Computed values

GaB2Sb2P (space group Amm2) by rVV10 -> heat of formation 0.44 eV per atom
NiPtCo2Si4 (space group Pm, no. 6) by PBEsol -> heat of formation -0.67 eV per atom
CsCuTiN2 (space group P-4m2) by RPBE (remark: doubtful: it includes the strain energy of another functional's geometry) -> heat of formation -0.34 eV per atom
Ge3Hf2SnO9 (space group P3m1) by r2SCAN (remark: doubtful: it includes the strain energy of another functional's geometry) -> heat of formation -2.33 eV per atom
Os2N3F3 (space group C2) by rev-vdW-DF2 -> heat of formation -0.55 eV per atom
Pb3CoLa3Dy2 (space group P63/mcm, no. 193) by PBE -> heat of formation -0.47 eV per atom
GaIn2As3 (space group P3m1, no. 156), P3m1 site ordering, fraction of unlike pairs = 17% by LDA -> heat of formation -0.21 eV per atom
Ge2ZrSnO6 (space group P4/mmm) by r2SCAN (remark: doubtful: it includes the strain energy of another functional's geometry) -> heat of formation -1.66 eV per atom
AlScO3 (space group I4/mcm, no. 140) by PBEsol -> heat of formation -3.28 eV per atom
AlIn2P3 (space group P-3m1, no. 164) by PET-OMAD-S (machine-learned potential) -> heat of formation -0.12 eV per atom
NbTiSi4 (space group Amm2, no. 38) by TPSS (remark: doubtful: it includes the strain energy of another functional's geometry) -> heat of formation -0.54 eV per atom
YNi9In2 (space group P4/mbm) by PBE -> heat of formation -0.22 eV per atom
Sr3ZrTi2O9 (space group P-3m1) by optB86b-vdW (remark: doubtful: it includes the strain energy of another functional's geometry) -> heat of formation -3.44 eV per atom
cubic SrTiO3 (space group Pm-3m), started as Pm-3m by PBE -> heat of formation -3.15 eV per atom; vs measured: formation enthalpy -397 kcal/mol (perovskite, 298 K)
SnTlLiSb2 (space group P-4m2, no. 115) by PBEsol (remark: doubtful: it includes the strain energy of another functional's geometry) -> heat of formation -0.02 eV per atom
Al2Ca (space group P6/mmm, no. 191), starting from the P6/mmm structure by rSCAN (remark: doubtful: it includes the strain energy of another functional's geometry) -> heat of formation -0.31 eV per atom; vs measured: Al2Ca (Fd-3m): formation enthalpy -100 kJ/mol
VHfN2 (space group R-3m, no. 166) by r2SCAN -> heat of formation -1.57 eV per atom
Sc3Y2N5 (space group C2/m, no. 12) by LDA (remark: doubtful: it includes the strain energy of another functional's geometry) -> heat of formation -2.24 eV per atom
TiTa3Si4 (space group Pm-3m, no. 221) by PBE+rVV10L (remark: doubtful: it includes the strain energy of another functional's geometry) -> heat of formation -0.17 eV per atom
SnCoNi2 (space group Fm-3m, no. 225) by optB88-vdW -> heat of formation 0.08 eV per atom
Ta3HfC4 (space group C2/m, no. 12) by RPBE (remark: doubtful: it includes the strain energy of another functional's geometry) -> heat of formation -0.75 eV per atom
Ga3AsSb2 (space group Imm2) by revPBE+D3(BJ) -> heat of formation -0.12 eV per atom
ZnCu (space group P4/mmm, no. 123) by PBE+D3(BJ) (remark: doubtful: it includes the strain energy of another functional's geometry) -> heat of formation -0.10 eV per atom; vs measured: ZnCu (Pm-3m): formation enthalpy -23.9 kJ/mol
SrBaP4O12 (space group P2/m, no. 10) by RPBE (remark: doubtful: it includes the strain energy of another functional's geometry) -> heat of formation -2.09 eV per atom